| compound | symmetry | theory | remark | average volume per atom [Å^3/atom] | lab value |
|---|---|---|---|---|---|
| KCuTe | P$\bar{6}$m2, hexagonal | SevenNet-l3i5 (machine-learned potential) | - | 29.8 | KCuTe (P63/mmc): volume 28.57 Å³/atom (diffraction) |
| Ir2Rh3Pt2 | P-1 | PET-OMat-S (machine-learned potential) | - | 14.6 | - |
| In3GaTe2Se2 | Pm | MACE-MPA-0+D3(BJ) (machine-learned potential) | - | 31.1 | - |
| S | C222$_{1}$, orthorhombic | r2SCAN+D3(BJ) | doubtful: it relaxed to a cell whose proportions differ from the given one's by over 8% | 24.5 | S (Fddd): volume 25.76 Å³/atom (298 K, diffraction) |
| InGa$_{4}$P$_{4}$Sb | Imm2, orthorhombic | r2SCAN | - | 22.7 | - |
| Mg5S4Se | I4/mmm | LDA | - | 17.4 | - |
| HgP$_{2}$ | P4$_{3}$2$_{1}$2, tetragonal | PET-MAD-S 1.6 (machine-learned potential) | - | 23.3 | - |
| RuCu$_{6}$Ni$_{2}$ | Immm, orthorhombic | MACE-MPA-0 (machine-learned potential) | - | 12.0 | - |
| RhIr$_{8}$ | I4/mmm, tetragonal | PBEsol | - | 14.0 | - |
| Ca3SnSe4 | Pm-3m | PBEsol | - | 25.7 | - |
| ScHfAu4 | C2/m | r2SCAN | - | 18.3 | - |
| Cu3Si | P63/mmc | SevenNet-0 (machine-learned potential) | - | 12.0 | - |